First-principles data

Q: What does r2SCAN meta-GGA give for CoAgF5 (C2/c, No. 15)?
A: The volume is 13.7 Å³ per atom.
As measured, CoAgF5 (C2/c) has a volume of 13.41 Å³/atom (293 K, diffraction).